Calculated properties

Within TM, C substituting for N in ZnHfN2 (I-42d) (1 in 16) is found to have a computed widest gap near the Fermi level of 1.305 eV and a computed gap between filled and empty levels of 0.275 eV. As measured, undoped I4STl6 (P4/mnc) has a band gap of 2.04 eV. Cd incorporated on the Tl sublattice (site 1 of 2) in tetragonal I₄STl₆ (No. 128) (1 in 24) was studied in HSE06 hybrid DFT, where its computed widest gap near the Fermi level equals 1.013 eV, its computed gap between filled and empty levels equals 0.783 eV, its net spin moment of the cell equals 1 μB and its largest spin moment on one atom equals 0.259 μB. rhombohedral Al₆As₇Ga (No. 146) was studied in r2SCAN+rVV10, where its computed widest gap near the Fermi level equals 1.764 eV and its computed gap between filled and empty levels equals 1.764 eV. Within HSE06 hybrid DFT, a neutral missing O atom (next to 1 Ge, 1 Hf and 1 Si) in orthorhombic GeHf₂O₈Si (No. 65) (24-atom cell) is found to have a computed widest gap near the Fermi level of 2.901 eV and a computed gap between filled and empty levels of 2.901 eV. Within BEEF-vdW, Rb incorporated on the Ba sublattice in triclinic BaO₇P₂Zn (No. 2) (1 in 4) is found to have a computed widest gap near the Fermi level of 4.777 eV and a computed gap between filled and empty levels of 0.000 eV. N incorporated on the O sublattice (next to 1 Zn) in orthorhombic O₃Sr₂Zn (No. 71) (1 in 15) was studied in BLYP+D3 (remark: doubtful), where its computed widest gap near the Fermi level equals 0.958 eV. triclinic Cd₅Pb₂Te₇ (No. 1) was studied in DFT (PBEsol), where its computed widest gap near the Fermi level equals 0.982 eV and its computed gap between filled and empty levels equals 0.982 eV. Within r2SCAN+rVV10, N incorporated on the P sublattice (site 2 of 2) in tetragonal Ga₄P₃Sb (No. 121) (1 in 12) is found to have a computed widest gap near the Fermi level of 1.036 eV and a computed gap between filled and empty levels of 1.036 eV. Within DFT (PBEsol), cubic Au₃NbTe₄ (No. 215) is found to have a computed widest gap near the Fermi level of 1.024 eV and a computed gap between filled and empty levels of 1.024 eV. Within r2SCAN+D3(BJ)-ATM, rhombohedral Bi₂O₆PdSr (No. 146) is found to have a computed widest gap near the Fermi level of 1.293 eV and a computed gap between filled and empty levels of 1.293 eV. Experiment gives Ga3InN4 (alloy, P63mc) a band gap of 2.55 eV (film, 105 nm, 295 K, optical transmission). The neutral F interstitial in tetragonal Ga₃InN₄ (No. 121) (32-atom cell) was studied in HSE06 hybrid DFT, where its computed widest gap near the Fermi level equals 2.117 eV and its computed gap between filled and empty levels equals 0.000 eV. Within HSE06 hybrid DFT, Pb incorporated on the In sublattice (site 1 of 3) in tetragonal Al₂As₇In₅ (No. 119) (1 in 10) is found to have a computed widest gap near the Fermi level of 0.367 eV and a computed gap between filled and empty levels of 0.000 eV. Experimentally, undoped S3Ti (P21/m) has a band gap of 1.3 eV. Ni incorporated on the Ti sublattice in monoclinic S₃Ti (No. 11) (1 in 8) was studied in TPSSh, where its computed widest gap near the Fermi level equals 0.677 eV and its computed gap between filled and empty levels equals 0.677 eV. Within HSE06 hybrid DFT, La substituting for Y in YS2 (C2/m) (1 in 8) is found to have a computed widest gap near the Fermi level of 2.854 eV and a computed gap between filled and empty levels of 2.854 eV. Within GW (G₀W₀@HSE06), Sb incorporated on the As sublattice in orthorhombic AsIn₄P₃ (No. 25) (1 in 4) is found to have a computed widest gap near the Fermi level of 0.921 eV and a computed gap between filled and empty levels of 0.921 eV. Within HSE06 hybrid DFT, a neutral S antisite on the Se site in orthorhombic AgSSeY (No. 35) (32-atom cell) is found to have a computed widest gap near the Fermi level of 1.914 eV and a computed gap between filled and empty levels of 1.914 eV. Experiment gives MgO2 (Pa-3) an optical gap of 4.41 eV (nanostructure, UV-Vis absorption). Be substituting for O in MgO2 (Pa-3) (3.12% Be) was studied in r2SCAN0, where its computed widest gap near the Fermi level equals 5.106 eV and its computed gap between filled and empty levels equals 5.106 eV. Experiment gives Al3Ga2N5 (alloy, P63mc) a band gap of 5.0 eV (film, 10 K, band-edge photoluminescence peak). Within HSE06 hybrid DFT, Zn incorporated on the Al sublattice (site 2 of 2) in orthorhombic Al₃Ga₂N₅ (No. 44) (1 in 15) is found to have a computed widest gap near the Fermi level of 3.961 eV and a computed gap between filled and empty levels of 0.000 eV. A neutral missing Zn atom (site 1 of 5) in monoclinic MgS₂Se₄Zn₅ (No. 8) (24-atom cell) was studied in PBE0 (remark: doubtful: the moment doesn't fit the electron count, so bands are partly filled on this k-mesh), where its computed widest gap near the Fermi level equals 2.163 eV, its computed gap between filled and empty levels equals 0.000 eV, its net spin moment of the cell equals 1 μB and its largest spin moment on one atom equals 0.247 μB. Within DFT-LDA, Al incorporated on the Si sublattice in tetragonal Hf₂O₈SiTi (No. 119) (1 in 4) (remark: doubtful: the moment doesn't fit the electron count, so bands are partly filled on this k-mesh) is found to have a computed widest gap near the Fermi level of 3.575 eV and a computed gap between filled and empty levels of 0.000 eV. K incorporated on the Na sublattice in elpasolite Cl₆Cs₂LaNa (No. 225) (1 in 4) was studied in HSE06+D3(BJ), where its computed widest gap near the Fermi level equals 6.750 eV and its computed gap between filled and empty levels equals 6.750 eV. Within HSE06 hybrid DFT, cubic Cs₂F₆FeRb (No. 225) (remark: doubtful) is found to have a computed widest gap near the Fermi level of 5.243 eV. Within HSE06 hybrid DFT, a neutral O vacancy in MnS2O6F2 (P-3) (33-atom cell) is found to have a computed widest gap near the Fermi level of 5.952 eV, a computed gap between filled and empty levels of 5.952 eV, a net spin moment of the cell of 15 μB and a largest spin moment on one atom of 4.631 μB. When undoped SeZn (zincblende, F-43m) is measured, the band gap is 2.7 eV (298 K). Within HSE06 hybrid DFT, Ca incorporated on the Zn sublattice in zinc-blende SeZn (1 in 16) is found to have a computed widest gap near the Fermi level of 2.454 eV and a computed gap between filled and empty levels of 2.454 eV.